DFT results

SnPtS4 (space group P-4m2), +2% uniaxial strain along [001] by r²SCANh → calculated band gap E_g 2.24 eV
MgTlAlTe4 (space group I-4) by PBEsol → ΔH_f -0.39 eV atom⁻¹
LiH₃N₃C₃Se₃Cl (space group No. 160), 2 GPa by rev-vdW-DF2 → mean atomic volume 16.4 Å^3/atom
hexagonal MnFeGe, +2% [11̄00] uniaxial strain by r²SCAN (remark: doubtful: the cells may differ in a second way, such as a distortion that only some of them made, so their differences needn't come from the stated change) → minimum first-shell distance around Mn 2.610 angstrom
spinel Ni₂GeO₄, 7.5 GPa by WC → net magnetization 0.57 Bohr magnetons per atom
TiMo₅ (space group No. 65), using the HfMo₅ cell parameters by PBEsol → calculated band gap E_g 0.00 eV
SnGeSSe (space group No. 10) by PBEsol → ΔH_f -0.34 eV atom⁻¹
Sc₂Ru₄GaIn (space group No. 123) by PET-MAD-S 1.6 (machine-learned potential) (remark: without LO-TO splitting) → highest phonon wavenumber at q = 0 (without LO–TO splitting) 271 1/cm
CaMoF6 (space group Fm-3m) by LDA → net magnetization 0.25 Bohr magnetons per atom
ZrVCu2Ga4 (space group P4mm) by r²SCAN → average DOS within approximately ±0.2 eV of the Fermi level 0.507 states/eV per atom
Ga₂F₃ (space group No. 12), 16 GPa by HSE06 → unit cell dimension a 12.88 angstrom, cell length b 3.861 angstrom, c-axis lattice parameter 5.071 angstrom, ρ 5.504 g/cm³, mean nearest-neighbor separation 2.010 angstrom, minimum first-shell distance around F 1.931 angstrom
HgAl₂Po₄ (space group No. 82), +3% biaxial strain parallel to (001) by HSE12s → calculated min. direct gap 0.815 eV
LaMn2SiN (space group Cmcm) by PET-OMat-S (machine-learned potential) (remark: without LO-TO splitting) → highest phonon wavenumber at q = 0 (without LO–TO splitting) 608 1/cm
CuS₂O₇ (space group No. 2), 3 GPa by r²SCAN → mean atomic volume 12.6 Å^3/atom
LaCN₂Cl (space group No. 11), -2.4% biaxial strain parallel to (001) by PBEsol → lowest Γ-point phonon frequency excluding acoustic modes (imaginary reported as negative) 80.41 1/cm, average ε_∞ 4.944, long-wavelength index of refraction (isotropic average) 2.223
InSnPS₆ (space group No. 146) by r²SCAN → directionally averaged hole effective mass (harmonic mean) 0.692 m_e
paratellurite (TeO₂), uniaxially strained by +2% along [001], zero transverse strain by TM → calculated min. direct gap 3.130 eV [experiment: unstrained TeO2 (alpha-TeO2 (paratellurite), P41212): smallest direct gap 3.79 eV (powder, diffuse reflectance spectroscopy)]
Ag₂HgSiSe₃Te (space group No. 8), -0.75% biaxial strain parallel to (010) by HSE06 → unit cell dimension a 8.437 angstrom, cell length b 8.438 angstrom, c-axis lattice parameter 7.364 angstrom, ρ 6.187 g/cm³, mean nearest-neighbor separation 2.455 angstrom, minimum first-shell distance around Se 2.282 angstrom
C₁₈H₄F₄N₄S₄ (space group No. 2), 1.5 GPa by HSE06+D3 → longest center-to-vertex distance in the H coordination polyhedron 1.082 angstrom, volume change -9.359 %
Co₅Al (space group No. 189), -1% biaxial strain parallel to (0001) by PBEsol → lattice strain perpendicular to the (0001) planes 0.608 %
Ge₆SnSe₈ (space group No. 148), strained +2.4% in shear between [11̄00] and [0001] by r²SCAN+rVV10 → mean nearest-neighbor separation 2.538 angstrom, minimum first-shell distance around Sn 2.722 angstrom, longest center-to-vertex distance in the Sn coordination polyhedron 2.726 angstrom
HgIn4Sb4Se (space group R3m) by PET-OMat-S (machine-learned potential) → mean atomic volume 35.6 Å^3/atom
Co2AlSn2 (space group P-3m1), +2% biaxial strain in the (10-10) plane, other dimensions held by HSE06 → calculated band gap E_g 0.00 eV
CaCu₄As₂ (space group No. 136) by HSE06 → calculated band gap E_g 0.00 eV